intermetallic Pt₃AgAu (Cm), ordered, space group Cm; r²SCAN; volume 16 Å3/atom
iridium nickel silver oxide IrNi₂AgO₆ (R3); SevenNet-0 (machine-learned potential); compression modulus 105 GPa
magnesium cadmium mercury selenide MgCd₂HgSe₄ (P3m1); r²SCAN; formation energy -0.8 eV atom⁻¹
WMoRuCo5 (C2), -2.4% uniaxial strain along [010]; optPBE-vdW; N(E) within ~0.4 eV of E_F 0.924 states/eV per atom
Hf6GaN (R-3); SCAN+rVV10; N(E) within ~0.2 eV of E_F 0.720 states/eV per atom
Cu₃AsS₃Se (Aem2); HSE (remark: doubtful: it includes the strain energy of another functional's geometry); formation energy -0.3 eV atom⁻¹
intermetallic BaPdCuGa (R3m); TPSS (remark: doubtful); Fermi velocity averaged over the Fermi surface 4.783 10⁵ m/s
In₂Al₂NAs₃ (Amm2), applied [100]–[001] shear of +2.25%; HSE (remark: doubtful: the average over energy may be far from the value at the Fermi level itself, and can even change the other way); N(E) within ~0.2 eV of E_F 0.060 states/eV per atom
silver gallium selenide AgGaSe₂ (P4̄m2); r²SCAN+D4; volume 24 Å3/atom; vs observed: AgGaSe2 (I-42d): volume 24.26 Å³/atom (diffraction)
ordered Sn₀.₁₂₅Ge₀.₁₂₅Si₀.₇₅ (C2), ordered, space group I4̄; GGA-PBEsol; volume 22 Å3/atom
intermetallic TiCo₆Al₆ (Immm), -2% isotropic strain within the (001) plane; GGA-PBEsol; a 4.766 angstrom; length of lattice vector b 7.827 angstrom; unit cell dimension c 8.479 angstrom; ρ 5.915 g/cm³; average nearest-neighbor distance 2.418 angstrom; shortest Ti–neighbor distance in the first coordination shell 2.590 angstrom
HfSn₂SSe₅ (P3m1), ε_[11̄00] = -1.5%, uniaxial; HSE06+D3; average transverse strain 0.346 %